We ran PET-OMAD-S (machine-learned potential) on RhSb2Se8 [P-1] and found that its bulk modulus B_0 is 46 GPa.
When trigonal CuYOTe [P3m1] is calculated with MACE-MPA-0 (machine-learned potential), the bulk modulus B_0 is 61 GPa.
We ran PET-OMat-S (machine-learned potential) on FeCoNi [P3m1] and found that its bulk modulus B_0 is 187 GPa. As measured, FeCoNi (alloy, Fm-3m) has a bulk modulus of 177 GPa (from single-crystal sound velocities).
We ran PET-OMat-S (machine-learned potential) on Gd2ThFe9 [R3m] and found that its bulk modulus B_0 is 93 GPa.
We ran PBEsol on CsK3F4 [Pm-3m] and found that its bulk modulus B_0 is 30 GPa.
We ran MACE-MPA-0 (machine-learned potential) on trigonal Al₃AsSb₂ [P3m1] and found that its bulk modulus B_0 is 57 GPa.
When monoclinic Al₃Ga₃Sb₅P [Cm] is calculated with PET-OMAD-S (machine-learned potential), the bulk modulus B_0 is 53 GPa.
When gamma-copper(I) bromide is calculated with r2SCAN+D4, the bulk modulus B_0 is 52 GPa. In experiments on it, the bulk modulus is 36.6 GPa (powder, high-pressure neutron diffraction).
When tetragonal NbScSrBaO₆ [P4/nmm] is calculated with MACE-MPA-0 (machine-learned potential), the bulk modulus B_0 is 144 GPa.
When WMo2C3 [P-6m2] is calculated with LDA, the bulk modulus B_0 is 399 GPa.
We ran PET-OMat-S+D3(BJ) (machine-learned potential) on monoclinic GaIn₃Se₃S [Pm] and found that its bulk modulus B_0 is 30 GPa.
When hexagonal MoTaC₂ [P-6m2] is calculated with PBEsol, the bulk modulus B_0 is 337 GPa.
When ZnSiO3 [C2/m] is calculated with SevenNet-0 (machine-learned potential), the bulk modulus B_0 is 156 GPa. In experiments on ZnSiO3 (ilmenite), the bulk modulus is 216 GPa (K' assumed 4, static compression XRD).
When orthorhombic Ge₂N₂O [Cmc2₁] is calculated with r²SCAN, the bulk modulus B_0 is 85 GPa.
When tetragonal Mo₂WTa₂ [I4mm] is calculated with PET-OMAD-S (machine-learned potential), the bulk modulus B_0 is 232 GPa.
We ran r²SCAN on cubic Ba (barium) [Im-3m] and found that its bulk modulus B_0 is 9 GPa. Experiment gives it a bulk modulus of 9.81 GPa.